Calculations on Eu2Bi3 in Immm with GGA-PBEsol (remark: without LO-TO splitting) yield a highest optical phonon frequency at Γ of 115 cm^-1.
Calculations on BaNi2Al2 in C2/m with MACE-MPA-0 (machine-learned potential) (remark: without LO-TO splitting) yield a highest optical phonon frequency at Γ of 323 cm^-1.
Calculations on HgZn2Te3 in P3m1 with HSE (remark: without LO-TO splitting) yield a highest optical phonon frequency at Γ of 184 cm^-1.
Calculations on CaY2SnO6 in R3 (+4.5% biaxial strain in (10-10), no Poisson relaxation) with r²SCAN (remark: without LO-TO splitting) yield a highest optical phonon frequency at Γ of 543 cm^-1.
Calculations on Nb5In in P-62m with PET-OMat-S (machine-learned potential) (remark: without LO-TO splitting) yield a highest optical phonon frequency at Γ of 204 cm^-1.
With r²SCAN, we obtain for AlN in F-43m (-2% uniaxial strain along [110]) (remark: without LO-TO splitting) a highest optical phonon frequency at Γ of 681 cm^-1. As measured, AlN (F-43m) has a highest zone-centre phonon of 646 cm⁻¹ (film, infrared spectroscopic ellipsometry).
With rev-vdW-DF2, we obtain for AuGaS2 in I-42d (remark: without LO-TO splitting) a highest optical phonon frequency at Γ of 333 cm^-1.
Calculations on OsGa3 in P4_2/mnm (under 3 GPa) with r²SCAN (remark: without LO-TO splitting) yield a highest optical phonon frequency at Γ of 318 cm^-1.
With rVV10, we obtain for NbS2IBr in P-1 (in the unit cell of NbSe2IBr) (remark: without LO-TO splitting) a highest optical phonon frequency at Γ of 543 cm^-1.
Calculations on Hg2Br3I in Cm (under 0.5 GPa) with DFT-LDA (remark: doubtful: it relaxed to a cell whose proportions differ from the given one's by over 8%; without LO-TO splitting) yield a highest optical phonon frequency at Γ of 148 cm^-1.
With HISS, we obtain for WAl5 in R32 (remark: without LO-TO splitting) a highest optical phonon frequency at Γ of 420 cm^-1.
With r²SCAN, we obtain for GaAl4AsSb4 in R3m (-3% biaxial strain in the (0001) plane) (remark: without LO-TO splitting) a highest optical phonon frequency at Γ of 372 cm^-1.
Calculations on ScAgCd2 in Fm-3m with r²SCAN (remark: without LO-TO splitting) yield a highest optical phonon frequency at Γ of 209 cm^-1.
Calculations on Ti2Ir in I4/mcm with PET-MAD-S 1.6 (machine-learned potential) (remark: without LO-TO splitting) yield a highest optical phonon frequency at Γ of 267 cm^-1.
Calculations on Hf2PtNiGe2 in R3m (on the lattice of Ti2PtNiGe2) with GGA-PBEsol (remark: without LO-TO splitting) yield a highest optical phonon frequency at Γ of 297 cm^-1.
With SevenNet-l3i5 (machine-learned potential), we obtain for InN in F-43m (-1.5% biaxial strain in the (110) plane) (remark: without LO-TO splitting) a highest optical phonon frequency at Γ of 442 cm^-1. When InN (F-43m) is measured, the highest zone-centre phonon is 457 cm⁻¹ (film, Raman scattering).
Calculations on WSTe in R3m with rev-vdW-DF2 (remark: without LO-TO splitting) yield a highest optical phonon frequency at Γ of 385 cm^-1.
Calculations on CrB-type vanadium monoboride ((100) biaxial strain, ε = +1.2%) with GGA-PBEsol (remark: without LO-TO splitting) yield a highest optical phonon frequency at Γ of 768 cm^-1.
With GGA-PBEsol, we obtain for Pb2STe in R-3m (remark: without LO-TO splitting) a highest optical phonon frequency at Γ of 166 cm^-1.
Calculations on Gd2Ni2Sn in Immm with GGA-PBEsol (remark: without LO-TO splitting) yield a highest optical phonon frequency at Γ of 198 cm^-1.
With GGA-PBEsol, we obtain for VNi2Zn in P4/mmm (remark: without LO-TO splitting) a highest optical phonon frequency at Γ of 306 cm^-1.
With MACE-MPA-0 (machine-learned potential), we obtain for BaNbP2O8 in C2/m (+2.25% uniaxial deformation along [100]) (remark: without LO-TO splitting) a highest optical phonon frequency at Γ of 1107 cm^-1.
Calculations on CaGeBr4 in C2/m with rVV10 (remark: without LO-TO splitting) yield a highest optical phonon frequency at Γ of 223 cm^-1.
Calculations on Sr2SnAgN in P4/mmm with GGA-PBEsol (remark: without LO-TO splitting) yield a highest optical phonon frequency at Γ of 350 cm^-1.
With PET-MAD-S 1.6 (machine-learned potential), we obtain for HfZrTi2Ni4Ge4 in Pm ([010], [001] shear strain component = +2.25%) (remark: without LO-TO splitting) a highest optical phonon frequency at Γ of 293 cm^-1.
With HISS, we obtain for NaRhS2 in R-3m (remark: without LO-TO splitting) a highest optical phonon frequency at Γ of 345 cm^-1.
With MACE-MPA-0 (machine-learned potential), we obtain for Ti2TaSn in Cmcm (remark: without LO-TO splitting) a highest optical phonon frequency at Γ of 219 cm^-1.
With GGA-PBEsol, we obtain for YSbO2S in P3m1 (remark: without LO-TO splitting) a highest optical phonon frequency at Γ of 432 cm^-1.
With r²SCAN, we obtain for InGa2AlAs4 in P3m1 (remark: without LO-TO splitting) a highest optical phonon frequency at Γ of 369 cm^-1.
With HSEsol, we obtain for MoGe in Pm-3m (on the lattice of MoSi) (remark: without LO-TO splitting) a highest optical phonon frequency at Γ of 245 cm^-1.
With MACE-MPA-0 (machine-learned potential), we obtain for Cu2HfAs2 in P-3m1 (remark: without LO-TO splitting) a highest optical phonon frequency at Γ of 222 cm^-1.
With r²SCAN, we obtain for TiVSn2O8 in Immm (remark: without LO-TO splitting) a highest optical phonon frequency at Γ of 791 cm^-1.